A neutral Sr vacancy in cubic strontium titanate (35-atom host supercell) was studied in GGA-PBEsol, where its total magnetization of the cell equals 1.982 μB and its highest spin moment of any atom equals 0.110 μB.

An ultrathin sheet of molybdenum diselenide was studied in HSE, where its VBM depth below vacuum equals 5.71 eV.

A neutral In antisite on the Al site in ordered In$_{0.5}$Al$_{0.5}$N (space group P3m1, #156) (36-atom host supercell) was studied in GGA-PBEsol, where its theoretical maximum bandgap in the neighbourhood of the Fermi energy equals 0.870 eV and its theoretical occupied-unoccupied gap equals 0.870 eV. As measured, In0.5Al0.5N (alloy, wurtzite, P63mc) has an optical gap of 2.56 eV (film, sputtered on sapphire, degenerate n-type 10^20-10^21 cm-3, Burstein-Moss shifted).

A Si dopant on a Sb site (next to 2 Se and 4 Te) in ordered Sb$_{2}$Se$_{0.5}$Te$_{2.5}$ (space group C2/m, #12) (with 25% silicon) was studied in rSCAN, where its theoretical occupied-unoccupied gap equals 0.000 eV.

Within r²SCAN, ZrGeO4 (space group I41/a) is found to have a theoretical lowest direct bandgap of 4.628 eV.

the (010) Fe$_{2}$Co surface (space group Fmmm, #69) (film 6.0 angstroms in thickness) was studied in PET-OMat-S (machine-learned potential), where its γ$_{surf}$ equals 2.40 J/m².

Within GGA-PBEsol, germanium-II is found to have a density of states within about 0.4 eV of the Fermi energy of 0.398 states/eV per atom.

LiPbOI (space group C2/m, #12) was studied in GGA-PBE, where its effective mass of electrons equals 0.50 m_e.

the (010) AgCuO$_{2}$ surface (space group C2/m, #12) (film 7.1 angstroms in thickness) was studied in DFT-LDA (remark: doubtful: it includes the strain energy of another functional's geometry), where its γ$_{surf}$ equals 1.81 J/m².

Within PW91, the (001) molybdenum surface (space group Im$\bar{3}$m, #229) (film 6.3 angstroms in thickness) is found to have a density of states within about 0.2 eV of the Fermi energy of 1.244 states/eV per atom.

the (010) orthorhombic palladium monosilicide surface (film 6.9 angstroms in thickness) was studied in GGA-PBE, where its work function φ equals 4.60 eV.

N substituting for O in α-cristobalite GeO2 (space group P41212) (1 in 16) was studied in RPBE (remark: doubtful: it includes the strain energy of another functional's geometry), where its energy of substitution equals 4.51 eV.

InGaAl4N6 (space group #8) was studied in r²SCAN, where its mean bond length at the Ga site for 4-fold coordination equals 1.966 Å and its mean bond length at the In site for 4-fold coordination equals 2.113 Å.

the (11$\bar{2}$0) AlBN$_{2}$ surface (space group P3m1, #156) (film 4.3 angstroms in thickness) was studied in TPSS, where its VBM depth below vacuum equals 4.92 eV.

W$_{2}$CrMoO$_{12}$ (space group P4, #75) was studied in r²SCAN (remark: doubtful: it includes the strain energy of another functional's geometry), where its formation energy per atom equals -1.98 eV/atom.

Se substituting for Cl in Ti2N2ClBr (space group R3m) (1 in 4) was studied in PBE+D3(BJ), where its unit-cell edge length a equals 3.394 Å, its c-axis length equals 27.61 Å, its mean distance between the dopant and its 6 nearest neighbours equals 2.813 Å and its relative change in volume per atom equals -0.031 %.

Within GGA-PBE, the (111) vacancy-ordered double perovskite cesium tellurium iodide surface (film 6.7 angstroms in thickness) is found to have a γ$_{surf}$ of 0.04 J/m².

Within PBE+U, the (010) vanadium dioxide surface (space group Pnma, #62) (film 5.7 angstroms in thickness) is found to have a highest spin moment of any atom of 1.175 μB.

Within PBE+D3(BJ), AlGa7P7Sb (space group Cm) is found to have an effective mass of electrons of 0.16 m_e.

A neutral Al vacancy (site 2 of 3) in zirconium trialuminide (space group C2/m, #12) (32-atom supercell, Al-rich conditions) was studied in LAK (remark: doubtful: it includes the strain energy of another functional's geometry), where its formation energy equals 2.52 eV.

Within GLLB-SC, Zn$_{4}$TeSe$_{2}$S (space group P$\bar{4}$2m, #111) is found to have an effective mass of electrons of 0.14 m_e.

An ultrathin sheet of HfSnS$_{4}$ (space group C2/m, #12) (3-layer) was studied in PBE+D3(BJ), where its cleavage energy E$_{cl}$ equals 0.36 J/m².

The (100) surface of HfTiN2 (space group P4/nmm) (7.8 Å film) was studied in GGA-PBE, where its mean NN distance equals 2.092 Å, its separation of the film's two opposite outermost atomic planes equals 6.219 Å and its closest atom–atom distance equals 2.016 Å.

An ultrathin sheet of antimony trisulfide (space group R$\bar{3}$m, #166) (1-layer slab) was studied in revPBE, where its electron affinity (EA) equals 4.92 eV.

TiNb$_{2}$Mo$_{2}$N$_{5}$ (space group P3m1, #156) was studied in PET-OMat-S (machine-learned potential), where its elastic stiffness coefficient c$_{44}$ equals 176.4 GPa and its Voigt-Reuss-Hill Poisson ratio ν$_{VRH}$ equals 0.251.

Within PET-OMat-S (machine-learned potential), fcc rhodium is found to have a volume of 14.0 Å3/atom. In the lab, Rh (Fm-3m) shows a volume of 13.75 Å³/atom (diffraction).

Zr$_{2}$W$_{2}$C$_{3}$ (space group R3m, #160) was studied in r²SCAN, where its density of states within about 0.4 eV of the Fermi energy equals 0.369 states/eV per atom.

A neutral Hf antisite on the Mg site (6-fold site) in Mg$_{4}$HfZrO$_{8}$ (space group C2/m, #12) (28-atom cell, chemical potentials of the pure elements) was studied in rev-vdW-DF2 (remark: doubtful: it includes the strain energy of another functional's geometry), where its formation energy equals 1.53 eV.

The (010) surface of Ti2VCN2 (space group Immm) (6.2 Å film) was studied in DFT-LDA, where its work function φ equals 3.83 eV.

In$_{2}$NP (space group R3m, #160) was studied in PET-OMAD-S (machine-learned potential), where its volume equals 20.2 Å3/atom.

Within MACE-MPA-0 (machine-learned potential), the (100) surface of NiSi (space group Pmmn) (4.4 Å film) (remark: doubtful) is found to have a γ$_{surf}$ of 1.68 J/m².

A neutral Cd vacancy in Cd$_{2}$ZnS$_{3}$ (space group Imm2, #44) (30-atom cell, chemical potentials of the pure elements) was studied in PET-OMat-S (machine-learned potential), where its formation energy equals 3.92 eV.